First-principles data

compound  symmetry  measured  theory  volume per atom [A^3/atom]
cadmium metaarsenate  P-31m, no. 162  volume = 10.91 Å³/atom (293 K, diffraction)  DFT (r2SCAN)  11.1
PaPt3  P6_3/mmc, no. 194  -  DFT (r2SCAN)  18.0
Li6Sr2Mg  P-3m1, no. 164  -  DFT (r2SCAN)  28.9
Tl3MnO4  P6_3, no. 173  -  DFT (r2SCAN)  20.9
Ca2ScSbO6  P21/c  -  hybrid DFT (HSE06)  12.1
Sc2Sn2O7  Pmmn  -  DFT (r2SCAN)  11.5
Bi3Te2Se2  R-3m, no. 166  -  r2SCAN+rVV10  31.7
Zr2TaC2  C2/c  -  DFT (r2SCAN)  14.8
SrNiAs2  Cmcm  -  r2SCAN+rVV10  19.7
SrTa4O6  P4/mmm  -  DFT (r2SCAN)  12.7
NaV2O4  Pmmn  NaV2O4 (C2/c): volume = 11.58 Å³/atom (293 K, diffraction)  DFT (r2SCAN)  11.8
Bi4O4Se3  Amm2, no. 38  -  r2SCAN+rVV10  19.5
Ba2InOsO6  Fm-3m  -  DFT (r2SCAN)  14.0
orthorhombic calcium manganate  -  -  r2SCAN+U  10.3
ordered Mg0.5Hg0.5S  P-4m2, no. 115  -  r2SCAN+rVV10  23.9
CrO(PO4)  Pnma, no. 62  -  r2SCAN+rVV10  11.5
LuCd4O(BO3)3  Cm, no. 8  volume = 11.77 Å³/atom (293 K, diffraction)  DFT (r2SCAN)  11.7
cesium fluorochromate  Cc, no. 9  -  DFT (r2SCAN)  19.5
Ca2CdP2  Cmc21  volume = 23.95 Å³/atom (296 K, diffraction)  DFT (r2SCAN)  23.8
PdPt8  I4/mmm, no. 139  -  DFT (r2SCAN)  15.3
magnesium hafnate  R3c, no. 161  -  PBE0  11.4
LLF  I4_1/a, no. 88  -  PBE0  11.6
MgGa2GeN4  I-42m, no. 121  -  DFT (r2SCAN)  11.5
HgBiAs  Cm, no. 8  -  r2SCAN+rVV10  27.8
Sc2Ti2O7  C2/m, no. 12  -  DFT (r2SCAN)  13.1
Ta8Os  R-3, no. 148  -  r2SCAN+rVV10  17.3
Tb4PtZn3  P4/mmm, no. 123  -  DFT (r2SCAN)  22.2
Zn3BeTe4  P-43m, no. 215  -  DFT (r2SCAN)  27.0
Zr4TiN5  I4/m  -  DFT (r2SCAN)  11.6
GaSiO3  P-31m  -  hybrid DFT (HSE06)  11.4
hexagonal magnesium boron nitride  -  volume = 12.46 Å³/atom (diffraction)  r2SCANh  12.3
LaAu8Bi3  R3m  -  DFT (r2SCAN)  21.9